{"formula": "MnMg3Se4", "sg": "P-42m", "xc": "HISS", "volume per atom [Å³ per atom]": 26.2}
{"formula": "Bi4 Cd1 Ga4 Te1", "sg": "R3m, No. 160", "xc": "HISS+SOC", "volume per atom [Å³ per atom]": 32.3}
{"formula": "C3 N6 Y2", "sg": "C2/m, No. 12", "case": "+2.4% (001) biaxial strain", "xc": "DFT (r2SCAN)", "volume per atom [Å³ per atom]": 13.3}
{"formula": "Ag1 Au3 Pd6 Sb2", "sg": "Cm, No. 8", "xc": "DFT (PBEsol)", "volume per atom [Å³ per atom]": 16.4}
{"formula": "indium monophosphide", "sg": "P63/mmc, No. 194", "case": "at a pressure of 2 GPa", "measured": "InP (F-43m) at ambient pressure: volume 25.41 Å³/atom (diffraction)", "xc": "DFT (r2SCAN)", "volume per atom [Å³ per atom]": 20.6}
{"formula": "Au5 Ba1 Zn1", "sg": "I-4m2, No. 119", "xc": "hybrid DFT (HSE06)", "volume per atom [Å³ per atom]": 20.8}
{"formula": "Ag1 Ba1 Zn2", "sg": "Fm-3m, No. 225", "xc": "DFT (PBEsol)", "volume per atom [Å³ per atom]": 22.8}
{"formula": "Rb2MoOBr5", "sg": "I4mm", "xc": "DFT (PBEsol)", "volume per atom [Å³ per atom]": 30.7}
{"formula": "LaYCd2", "sg": "Fm-3m", "xc": "PET-OMat-S (machine-learned potential)", "volume per atom [Å³ per atom]": 28.7}
{"formula": "Ga2 La1 Si2", "sg": "P-3m1, No. 164", "xc": "hybrid DFT (HSE06)", "volume per atom [Å³ per atom]": 21.8}
{"formula": "Al1 Ni3 Y1 Zn1", "sg": "P2/m, No. 10", "xc": "DFT (PBEsol)", "volume per atom [Å³ per atom]": 14.3}
{"formula": "Ca1 H1 N1", "sg": "I4mm, No. 107", "xc": "PET-OMAD-S (machine-learned potential)", "volume per atom [Å³ per atom]": 11.4}
{"formula": "TiIrGe", "sg": "F-43m", "xc": "hybrid DFT (HSE06)", "volume per atom [Å³ per atom]": 17.2}
{"formula": "Ge2 Si1", "sg": "Imm2, No. 44", "case": "uniaxial strain ∥ [001]: -1.5%", "xc": "TM", "volume per atom [Å³ per atom]": 21.4}
{"formula": "Ag2 Ge1 Mn1 S4", "sg": "I-4, No. 82", "xc": "DFT (PBEsol)", "volume per atom [Å³ per atom]": 21.1}
{"formula": "β-gallium monoselenide", "sg": "P63/mmc, No. 194", "case": "uniaxial strain ∥ [1-100]: +0.75%", "measured": "unstrained GaSe (P63/mmc): volume 24.24 Å³/atom (diffraction)", "xc": "PET-OMat-S+D3(BJ) (machine-learned potential)", "volume per atom [Å³ per atom]": 24.7}